{"formula": "CdLa2VO6", "sg": "R-3", "case": "on the lattice of MgLa2VO6", "xc": "HSE06", "⟨dNN⟩ [angstrom]": 1.983, "⟨dNN⟩ (Cd site, 6-fold coordination) [angstrom]": 2.147}
{"formula": "LaNi2Si", "sg": "Pmmn", "xc": "HSE06", "cell volume per atom [Å3/atom]": 17, "observed": "LaNi2Si (R-3m): volume = 17.63 Å³/atom (293 K, diffraction)"}